| Formula | Space group | System | lab value | Functional | Remark | Result |
|---|---|---|---|---|---|---|
| Pt2Co2GeSi3 | Pm | +1.8% shear strain between [001] and [010] | - | DFT-PBEsol | - | theoretical band gap 0.0 eV |
| SbAs3Te6 | P2_1/m, No. 11 | +3.6% biaxial strain in the (001) plane, other dimensions held | - | DFT-r2SCAN | - | theoretical band gap 0.4 eV |
| CClF3 | Cmc21 | at 3 GPa | - | r²SCAN+D3(BJ) | - | lattice constant b 9.073 Å; lattice constant c 4.370 Å; density 2.647 g/cm³; mean distance to the nearest neighbour 1.411 Å |
| NiPdFeMn | P2/m, No. 10 | - | - | SevenNet-0 (machine-learned potential) | not the ground state | formation energy 0.0 eV/atom |
| Cd2Ag3PO6 | C2/m, No. 12 | - | - | DFT-PBEsol | doubtful | hole mass (harmonic mean over directions) 1.475 m_e |
| Ni5Fe2Mo | I4/mmm, No. 139 | - | - | DFT-r2SCAN | doubtful | lowest optical phonon at the zone centre (negative if imaginary) 104.9 cm⁻¹ |
| WHfZr2N4 | C2/m, No. 12 | - | - | DFT (LDA) | - | density of states within about 0.2 eV of the Fermi level 0.217 states/eV per atom |
| AlB2-type TaB2 | - | - | bulk modulus 336.3 GPa (AlB2-type hexagonal, powder, equation of state from high-pressure X-ray diffraction) | SevenNet-0 (machine-learned potential) | - | bulk modulus 306 GPa |
| Cs2NaTa3O9 | P-3m1 | - | - | MACE-MPA-0 (machine-learned potential) | - | shear modulus (Hill average) 108.7 GPa; Young's modulus (Hill average) 269.8 GPa; elastic constant C11 319.8 GPa; elastic constant C12 99.48 GPa; elastic constant C13 105.8 GPa; elastic constant C33 303.4 GPa |
| CO2 | R-3m, No. 166 | at 1 GPa | - | rVV10 | - | median energy of the optical transitions 9.016 eV |
| AlIn5YN7 | R3m, No. 160 | - | - | SevenNet-l3i5 (machine-learned potential) | - | volume 13 Å³/atom |
| MnK2GeF6 | R-3, No. 148 | spins up-up-down | - | r²SCAN50 | - | theoretical band gap 7.8 eV |
| Ni3Co3FeMn | Cmmm, No. 65 | - | - | DFT-r2SCAN | - | magnetic moment 1.7 μB/atom |
| Sn2Mg3S2Te3 | R3m, No. 160 | - | - | DFT-HSE06 | - | density 4.992 g/cm³; mean distance to the nearest neighbour 2.853 Å; lattice constant a 4.117 Å; lattice constant c 51.48 Å; mean distance from the Mg site to its 6 nearest neighbours 2.845 Å |
| GaCuKF6 | C2, No. 5 | - | - | DFT-r2SCAN | - | lattice constant a 5.394 Å; lattice constant b 8.851 Å; lattice constant c 5.671 Å; density 3.514 g/cm³; mean distance to the nearest neighbour 1.987 Å; β of the conventional cell 92.05 ° |
| NiRh3Co4 | P4mm | -2.25% uniaxial strain along [110], other dimensions held | - | DFT-PBEsol | - | mean distance to the nearest neighbour 2.466 Å; shortest distance from Ni to its first shell of neighbours 2.535 Å; longest distance from Ni to its first shell of neighbours 2.566 Å |
| Ga2NiHf | Cmcm, No. 63 | - | - | GAM | doubtful: it includes the strain energy of another functional's geometry | formation energy -0.6 eV/atom |
| CdZn2O3 | Cmc2_1, No. 36 | - | - | GW (G0W0 from r²SCAN) | - | theoretical band gap 1.2 eV |
| AlNi5 | Pmmn, No. 59 | - | - | EAM (force field) | without LO-TO splitting | highest zone-center phonon 344 cm-1 |
| α-CF4 | C2/c | at 2 GPa | - | CAM-B3LYP | - | theoretical band gap 15.5 eV |
| ordered Cs0.6Na0.4Cl0.6I0.2Br0.2 | I-4m2, No. 119 | on the lattice of Cs3Ag2Cl3IBr | - | DFT-HSE06 | - | theoretical band gap 4.3 eV |
| Au2Lu | P6/mmm, No. 191 | +3.6% uniaxial strain along [0001], other dimensions held | - | vdW-DF-cx | - | lowest optical phonon at the zone centre (negative if imaginary) 45.92 cm⁻¹ |
| Pb3Si | Pmma, No. 51 | - | - | MACE-MPA-0 (machine-learned potential) | - | bulk modulus 34 GPa |
| TlAuPdZr | F-43m, No. 216 | - | - | DFT-PBEsol | - | lowest optical phonon at the zone centre (negative if imaginary) 87.42 cm⁻¹ |
| CuCo3TiTa | R3m, No. 160 | +1.6% uniaxial strain along [0001] | - | DFT-HSE06 | - | theoretical band gap 0.0 eV |
| CoFeSc4 | P4/mmm, No. 123 | - | - | OFR2 | - | density of states within about 0.2 eV of the Fermi level 0.499 states/eV per atom; spin polarisation near the Fermi level 29.74 %; largest spin moment on one atom 0.930 μB |
| Mn2La2O5 | Pbam, No. 55 | +4.5% shear strain between [001] and [010] | - | PBEsol+DMFT | - | largest lasting moment of a d shell in the paramagnet 4.613 μB; largest instantaneous moment of a d shell 4.657 μB |
| Al5Mn3 | Cmmm, No. 65 | +1.5% biaxial strain in the (001) plane | - | DFT-r2SCAN | - | magnetic moment 0.0 μB/atom |
| ordered BiSbSe0.5Te2.5 | Cm, No. 8 | - | - | PET-MAD-S 1.6+D3(BJ) (machine-learned potential) | - | bulk modulus 31 GPa |
| FeV11 | Immm, No. 71 | - | - | DFT-PBEsol | - | elastic Debye temperature 375.2 K |
| SnPb5S5Se | Pm, No. 6 | +2% uniaxial strain along [100] | - | DFT-PBEsol | - | volume 26 Å³/atom |
| RuP4 | C222_1, No. 20 | - | - | DFT-PBEsol | - | formation energy -0.5 eV/atom |